ScIn₃O₃ (P3̄1m) was studied in r2SCAN, where its net magnetic moment equals 0.0 μB per atom.
PdV₂S₄ (C2/m) was studied in r2SCAN, where its net magnetic moment equals 0.0 μB per atom.
Within r2SCAN, KTmAgO₂ (Pc) (remark: 4f moments left out) is found to have a net magnetic moment of 0.0 μB per atom.
Within r2SCAN, FeAu₄ (C2/m) is found to have a net magnetic moment of 0.0 μB per atom. When FeAu4 (alloy, Fm-3m) is measured, the saturation moment per atom is 0.52 μB (saturation magnetisation at 5 K).
Within r²SCAN+U, MnO2 (I4/m) is found to have a net magnetic moment of 0.0 μB per atom.
Within r2SCAN, MgMo₂O₄ (I4̄m2) is found to have a net magnetic moment of 0.0 μB per atom.
Within r2SCAN, Mn₄Ir₂PtGa (Imm2) is found to have a net magnetic moment of 0.0 μB per atom.
Within r2SCAN, Al₂SiO₅ (C2) is found to have a net magnetic moment of 0.0 μB per atom.
CoSe (P4₂/mnm) was studied in r²SCAN+rVV10, where its net magnetic moment equals 0.0 μB per atom.
Fe₃Ge (I4/mmm) was studied in r2SCAN, where its net magnetic moment equals 1.9 μB per atom. In experiments on Fe3Ge (hexagonal D0_19 (ε), P63/mmc), the saturation moment per atom is 1.65 μB (0 K).
LaMnAlO4 (P4/nmm) was studied in r²SCAN+U, where its net magnetic moment equals 0.0 μB per atom.
Within r²SCAN+U, Co₂O(AsO₄) (C2/c) is found to have a net magnetic moment of 0.0 μB per atom.
Within r2SCAN, Cr₄Si₃ (I222) is found to have a net magnetic moment of 0.1 μB per atom.
Within r2SCAN, CaGe2O5 (Pbam) is found to have a net magnetic moment of 0.0 μB per atom.
Within r2SCAN, Ti₅Cu₈Ga₃ (Pm3̄m) is found to have a net magnetic moment of 0.2 μB per atom.
Within r2SCAN, Sc(AsF6)F2 (P212121) is found to have a net magnetic moment of 0.0 μB per atom.
Within HSE06, SrB₄O₇ (P2₁2₁2) is found to have a net magnetic moment of 0.0 μB per atom.
Cs₅InTe₄ (I4̄2m) was studied in r²SCAN+rVV10, where its net magnetic moment equals 0.0 μB per atom.
InSnSiSb (P1) was studied in r²SCAN+rVV10, where its net magnetic moment equals 0.0 μB per atom.
Within r2SCAN, NbMoMnB₂ (P4/mbm) is found to have a net magnetic moment of 0.5 μB per atom.
NbP₂Se₇ (R3̄c) was studied in r²SCAN+rVV10, where its net magnetic moment equals 0.0 μB per atom.
Within r2SCAN, ScMoN₂ (R3̄) is found to have a net magnetic moment of 0.0 μB per atom.
NdTiTe₃ (P2₁/m) was studied in r²SCAN+rVV10 (remark: 4f moments left out), where its net magnetic moment equals 0.0 μB per atom.
HfPt₄Al (I4/mmm) was studied in r2SCAN, where its net magnetic moment equals 0.0 μB per atom.